Crystal  Space group  System  experimental value  Method  Volume [Å³/atom]
Ni2Ga3  Cm  -  Ni2Ga3 (P-3m1): volume = 13.89 Å³/atom (diffraction)  DFT-r2SCAN  13.6
Cs2Pb2O3 (cesium lead oxide)  Pnma, No. 62  -  -  DFT-HSE06  29.3
Bi1 K1 Na1 Rb1 Te3  P2_13, No. 198  -  -  r2SCAN+rVV10  37.6
Al2 La6 N6 Sr1 Th1  Amm2, No. 38  -  -  DFT-r2SCAN  20.9
Ge6 O24 Rh1 Ta1 Zn8  P-1, No. 2  -  -  r2SCANh  9.5
NbSb2 (niobium antimonide)  C2/m, No. 12  -  volume = 22.25 Å³/atom (130 K, diffraction)  DFT-r2SCAN  22.9
La3Tl2  P42/mnm  -  -  DFT-r2SCAN  33.6
As1 Au1 B1 Ge30 Ni25 Pt5 Rh1  Pm, No. 6  -  -  DFT-r2SCAN  13.9
TiAl2Ge (titanium aluminum germanide)  I4/mmm, No. 139  -  -  DFT (LDA)  14.9
Al1 Os4 Sc1 Ta1 Ti1  P4/mmm, No. 123  -  -  DFT-PBEsol  14.9
Tb4Ru7Si6 (terbium ruthenium silicide)  Im-3m, No. 229  -  -  DFT-r2SCAN  16.5
BaTiN2 (barium titanium nitride)  Cmce, No. 64  -  -  r2SCAN+rVV10  17.6
Br1 Ce1 Te1  Pnma, No. 62  -  -  r2SCAN+rVV10  34.9
AgV2O6 (silver vanadium oxide)  P-1, No. 2  -  -  r2SCAN+U  11.6
Ru2GaAlGe (ruthenium gallium aluminum germanide)  Cmcm, No. 63  -  -  r2SCAN-L  14.0
TaRhGe (tantalum rhodium germanide)  F-43m, No. 216  -  -  DFT-r2SCAN  17.4
Co3Ni4Ga5  P-3m1  -  -  DFT-r2SCAN  11.8
Ba2Be2ThO6 (barium beryllium thorium oxide)  C2/m, No. 12  -  -  DFT-r2SCAN  15.1
Nb2MnFe2Si (niobium manganese iron silicide)  Cmcm, No. 63  -  -  DFT-r2SCAN  13.4
Cu2CdSn3S8 (copper cadmium tin sulfide)  R-3m, No. 166  non-spin-polarized  -  DFT-r2SCAN  21.9
CsK2Ag2H4I4F5  P-42m  -  -  DFT-r2SCAN  24.0
C3 Mo2 O2 W2  R-3m, No. 166  -  -  DFT-r2SCAN  10.9
Na23 S31 Sb7  C2, No. 5  -  -  DFT-r2SCAN  24.2
Y2Co3Si6  P-3m1  -  -  DFT-r2SCAN  15.1